{"compound": "C1 Co1 Ga1 Sc2", "space_group": "P4/mmm", "method": "DFT (r2SCAN)", "bulk modulus [GPa]": 120}
{"compound": "CsPtUSe3", "space_group": "Cmcm", "method": "r2SCAN+rVV10", "net magnetic moment [μB/atom]": 0.00}
{"compound": "CsCl-type neptunium monotelluride", "method": "r2SCAN+rVV10", "sizes of spin moments (with spin-orbit coupling, Np) [μB]": 4.12, "net spin moment (with spin-orbit coupling) [μB per formula unit]": 4.81}
{"compound": "S1 Y2 Zn1", "space_group": "Cmcm", "method": "DFT (r2SCAN)", "field gradient Vzz (Zn) [×10²¹ V/m²]": -4.14, "field gradient's asymmetry (Zn)": 0.70, "quadrupole coupling size (Zn) [MHz]": 12.2, "highest NQR line (Zn) [MHz]": 3.39, "field gradient Vzz (S) [×10²¹ V/m²]": -2.38, "field gradient's asymmetry (S)": 0.34}
{"compound": "S8 Ti4 Zr1", "space_group": "R-3m", "method": "DFT (r2SCAN)", "mean Bader charge (Zr) [e]": 2.06, "mean Bader charge (Ti) [e]": 1.75, "mean Bader charge (S) [e]": -1.13}
{"compound": "Ca1 I6 K1 Sb1", "space_group": "P312", "method": "hybrid DFT (HSE06)", "theoretical band gap [eV]": 3.14}
{"compound": "CH₃N₄NaO₂", "space_group": "P2₁/c", "method": "r2SCAN+rVV10", "volume [Å³/atom]": 9.7, "expt.": "volume 10.17 Å³/atom (298 K, diffraction)"}
{"compound": "Ti2Al6Si", "space_group": "C2/m", "method": "DFT (r2SCAN)", "nearest neighbours (Ti–Si) [Å]": 2.55, "nearest neighbours (Al–Al) [Å]": 2.61}
{"compound": "Mg2Rh5BeB2", "space_group": "P4/mbm", "method": "DFT (r2SCAN)", "mean Bader basin volume (Mg) [Å³]": 5.1, "mean Bader basin volume (Rh) [Å³]": 18.5, "mean Bader basin volume (Be) [Å³]": 2.9, "mean Bader basin volume (B) [Å³]": 7.2}
{"compound": "Cu7 Mg1 O20 Y8", "space_group": "P1", "method": "DFT (r2SCAN)", "effective density of valence states at 300 K [per cm³]": 4.8e+20, "distance to the next valence band of its spin [eV]": 0.01, "distance to the valence top of the other spin [eV]": 0.01}
{"compound": "α-hydrogen iodate", "method": "r2SCAN+rVV10", "quadrupole coupling size (I) [MHz]": 1006, "highest NQR line (I) [MHz]": 294}
{"compound": "SrPt2GeSi", "space_group": "P4/nmm", "method": "DFT (r2SCAN)", "bulk modulus [GPa]": 122}
{"compound": "CaAu6Sn2", "space_group": "P4/mmm", "method": "DFT (r2SCAN)", "nearest neighbours (Au–Sn) [Å]": 2.70, "nearest neighbours (Au–Au) [Å]": 2.89, "nearest neighbours (Ca–Au) [Å]": 3.58}
{"compound": "Cu5 Ir1 Mg6", "space_group": "Cmmm", "method": "DFT (r2SCAN)", "states at the Fermi level per eV per atom of its element (Ir 5d)": 0.59, "states at the Fermi level per eV per atom of its element (Cu 3d)": 0.070}
{"compound": "Mg1 Mn3 Te4", "space_group": "P-4m2", "method": "r2SCAN+rVV10", "volume [Å³/atom]": 31.5}
{"compound": "Ca3 N6 Pu2 Zr1", "space_group": "C2/m", "method": "DFT (r2SCAN)", "site moments (Pu) [μB]": 3.68, "site moments (Zr) [μB]": 0.04}